Computed values

When Ni3V2O8 (P4_332, no. 212) is calculated with r²SCAN+U (remark: the magnetic order is undecided), the highest magnetic moment on any atom is 1.68 μ_B, the magnetization is 0.50 T and the lowest energy among non-FM spin configurations, referenced to FM is 0.0 meV per magnetic atom. As measured, Ni3V2O8 (Cmce) has an ordered moment of 2.28 μB (single crystal, for Ni, 0.1 K, single-crystal neutron diffraction). We ran DFT-r2SCAN on CaNi5 (Cmcm, no. 63) and found that its highest magnetic moment on any atom is 0.73 μ_B, its magnetization is 0.38 T, its magnitude of the spin polarization at the Fermi level is 64 % and its lowest energy among non-FM spin configurations, referenced to FM is 28 meV per magnetic atom.